DFT results

zinc metatitanate (ZnTiO3) (space group P-1), -1% biaxial strain in the (001) plane by DFT-r2SCAN -> lattice parameter a 5.405 angstrom, unit-cell parameter b 5.438 angstrom, cell length c 5.744 angstrom, theoretical density 3.829 g/cm3, average nearest-neighbor distance 1.846 angstrom, shortest O–neighbor distance in the first coordination shell 1.764 angstrom; vs experiment: unstrained ZnTiO3 (R-3): density = 5.12 g/cm³ (298 K)
InTlCuAgS4 (space group I-4) by DFT-PBEsol -> enthalpy of formation -0.34 eV atom⁻¹
Na4KCl5 (space group R-3m) by PET-MAD-S 1.6 (machine-learned potential) -> mean atomic volume 23.6 Å³/atom
CuNa2LiO2 (space group I4/mmm) by TASK (remark: doubtful) -> harmonic mean of the directional hole effective masses 3.203 m_e
Cd3ZnMg2Se3Te3 (space group Cm) by PET-MAD-S 1.6 (machine-learned potential) -> enthalpy of formation -0.85 eV atom⁻¹
MgSbSe2Br (space group C2/m) by DFT-PBEsol -> average electron effective mass 0.29 m_e
Sr2TeBrCl (space group P3m1) by DFT (LDA) -> computed E_g 2.76 eV
fluorine (F) (space group R-3m), at 2 GPa by rVV10 (remark: doubtful: two programs disagree under rVV10) -> mean atomic volume 11.9 Å³/atom
Mo8NbW (space group P-1), on the lattice of Mo8CrW by BEEF-vdW -> density of states within about 0.2 eV of the Fermi energy 0.545 states/eV per atom
Zn2Ru2YC (space group P4/mmm) by optPBE-vdW -> mean atomic volume 15.4 Å³/atom
beta-Si3N4 (space group P63/m), -2% uniaxial strain along [0001] by DFT-HSE06 -> computed E_g 5.97 eV; vs experiment: unstrained Si3N4 (amorphous): band gap = 5.0 eV (stoichiometric)
La4CSeS2 (space group P2/m), on the lattice of Y4CSeS2 by DFT-HSE06 -> computed E_g 0.00 eV
Al4In4NAs7 (space group R3m), at 3 GPa by DFT-PBEsol (remark: without LO-TO splitting) -> highest Γ-point phonon frequency 703 cm⁻¹
Pd4Te7Se (space group P3m1) by DFT-PBEsol -> mean atomic volume 23.3 Å³/atom
Sc3N2 (space group P-3m1), +1.5% biaxial strain in the (0001) plane by DFT-HSE06 -> computed E_g 0.00 eV
chalcostibite copper antimony disulfide, +3.6% uniaxial strain along [100], other dimensions held by DFT-PBEsol -> strain energy 8.614 meV/atom, σ_uniaxial (tensile > 0) 3.719 GPa
Rb2K3AgO2Te (space group Pmm2), +1% biaxial strain in the (100) plane by DFT-HSE06 -> computed E_g 2.55 eV
HfPt2Au (space group I4/mmm), -0.5% biaxial strain in the (001) plane by DFT-r2SCAN -> lowest optical phonon frequency at Γ (imaginary shown as negative) 108.2 cm⁻¹
LuAlB2O6 (space group R-3) by MACE-MPA-0 (machine-learned potential) (remark: without LO-TO splitting) -> highest Γ-point phonon frequency 1204 cm⁻¹
Sc3YS8 (space group P1) by RS-DDH -> computed E_g 2.44 eV
Al2Zn4TiSc (space group P4/mmm) by DFT-PBEsol -> lowest optical phonon frequency at Γ (imaginary shown as negative) 17.04 cm⁻¹
MgHfIrGa (space group F-43m) by DFT-PBEsol -> mean atomic volume 16.5 Å³/atom
VGeP (space group P4/nmm) by DFT-HSE06 -> mean atomic volume 13.9 Å³/atom
MoTiSi4 (space group P4/mmm) by SCAN+rVV10 -> computed E_g 0.00 eV
SnPbNa2Cl6 (space group R3), -1% uniaxial strain along [0001] by AM05 -> mean atomic volume 28.9 Å³/atom
MgRb2SiSe4 (space group I-42m) by TASK -> computed E_g 4.41 eV
strontium aluminum niobate (Sr2AlNbO6) (space group Fm-3m) by WC -> mean atomic volume 11.8 Å³/atom
CrB-type zirconium monosilicide by MS2 -> enthalpy of formation -0.90 eV atom⁻¹; vs experiment: ZrSi (phase not stated): formation enthalpy = -148 kJ/mol
baddeleyite-type NbNO (space group P21/c), +1.5% biaxial strain in the (010) plane by DFT-HSE06 -> mean atomic volume 10.8 Å³/atom; vs experiment: unstrained NbNO (P21/c): volume = 10.65 Å³/atom (diffraction)
MgZn5O6 (space group P31m) by DFT-HSE06 (remark: doubtful: it includes the strain energy of another functional's geometry) -> energy relative to the composition-weighted average of ZnO and MgO in their P63mc forms -3.550 meV/atom
Zn2Cd3STe4 (space group R3m) by DFT-PBEsol (remark: without LO-TO splitting) -> highest Γ-point phonon frequency 298 cm⁻¹
SnZn2GeSb4 (space group I-4) by DFT-PBEsol -> mean atomic volume 29.5 Å³/atom